First-principles data

O3SbTl in No. 148, S_O, 1-in-18 replacement
functional: r²SCAN
lattice constant a: 5.395 Å
lattice constant c: 22.84 Å
mean distance from the doped site to its 2 nearest neighbours: 2.457 Å
change in volume per atom: 4.197 %

La3NiInS7 in P63
functional: r²SCAN
remark: not the ground state
lattice constant a: 10.11 Å
lattice constant c: 6.390 Å
experiment: a = 10.147, c = 6.283 Å (173 K, X-ray diffraction)

CsCl-type iron monoaluminide, Mo_Al, 1-in-16 replacement
functional: GGA-PBEsol
lattice constant a: 2.849 Å
mean distance from the doped site to its 8 nearest neighbours: 2.473 Å
change in volume per atom: 0.429 %

Au2Ge3Sr2 in No. 63
functional: r²SCAN
lattice constant a: 4.645 Å
lattice constant b: 19.43 Å
lattice constant c: 7.142 Å
density: 8.112 g/cm³
mean distance to the nearest neighbour: 2.772 Å
shortest distance between two atoms: 2.454 Å

sodium fluorotitanate in No. 162
functional: r²SCAN
lattice constant a: 5.352 Å
lattice constant c: 4.619 Å

Hf2Mg2Pt3 in No. 8
functional: r²SCAN
lattice constant a: 7.824 Å
lattice constant b: 4.516 Å
lattice constant c: 7.778 Å
density: 12.71 g/cm³
mean distance to the nearest neighbour: 2.727 Å
mean distance from Mg to its 11 nearest neighbours: 2.953 Å

InSbTe4 in No. 12
functional: GGA-PBEsol
lattice constant a: 13.33 Å
lattice constant b: 4.323 Å
lattice constant c: 7.511 Å
density: 6.880 g/cm³
mean distance to the nearest neighbour: 3.015 Å
β of the conventional cell: 123.6 °

Mn3RuS6 in No. 148
functional: GGA-PBEsol
remark: not the ground state
lattice constant a: 5.667 Å
lattice constant c: 16.24 Å